r²SCAN+rVV10 gives demicheleite-(Cl) (BiSCl) (Pnma) a nearest neighbours (Bi–S) of 2.62 Å and a nearest neighbours (Bi–Cl) of 2.91 Å.
r²SCAN+rVV10 predicts that Nd₃AgSiSe₇ (P6₃) (T = 300 K) has a lattice thermal conductivity (a) of 1.3 W/(m K), a lattice thermal conductivity (b) of 1.3 W/(m K) and a lattice thermal conductivity (c) of 2.3 W/(m K).
r²SCAN + SOC gives free carriers (electrons) in Tl₂Te₃ (C2/c) (remark: The undoped crystal's own electrons and holes change the coefficient by 10 μV/K or more up to 10¹⁸ per cm³ at 600 K and up to 10¹⁹ at 900 K, and the second set's often at heavier doping and lower temperature too. Those values hang on the gap, and on giving electrons and holes the same relaxation time. r2SCAN usually makes a gap too narrow. HSE06 gives these bands a gap of 0.68 eV) a Seebeck coefficient at 900 K (doping 1e+18 per cm³) of -239 μV/K, a Seebeck coefficient at 900 K (doping 1e+19 per cm³) of -340 μV/K, a Seebeck coefficient at 900 K (doping 1e+20 per cm³) of -227 μV/K and a Seebeck coefficient at 900 K (doping 1e+21 per cm³) of -80 μV/K.
r2SCAN predicts that 6H-ZnSe (P63mc) has a volume of 22.7 Å³ per atom. In experiments on ZnSe (F-43m), the volume is 22.76 Å³/atom (diffraction).
r²SCAN+U predicts that Sr3NiPtO6 (R-3c) has a site moments (Ni) of 1.70 μB and a site moments (O) of 0.04 μB.
r²SCAN+rVV10 gives Ca₂PbAlF₉ (P1̄) (T = 300 K) a lattice thermal conductivity of 1.4 W/(m K), an isotopically pure lattice thermal conductivity of 1.4 W/(m K), a lattice thermal conductivity in 100 nm grains of 1.3 W/(m K), a lattice thermal diffusivity of 0.54 mm²/s, an isochoric heat capacity of 2.68 MJ/(m³ K) and a heat capacity weighted anharmonic linewidth percent of frequency of 4.3.
r²SCAN+rVV10 and r²SCAN gives RbSc₅Te₈ (C2/m) a strongest infrared line of 170 cm-1, a strongest infrared line's intensity of 1703 km/mol, a total infrared intensity of 6026 km/mol and a highest polar longitudinal frequency of 274 cm-1.
r²SCAN+rVV10 gives α-SrBr₂ a rms displacement along one axis at 0 K (Sr) of 0.048 Å and a rms displacement along one axis at 0 K (Br) of 0.051 Å.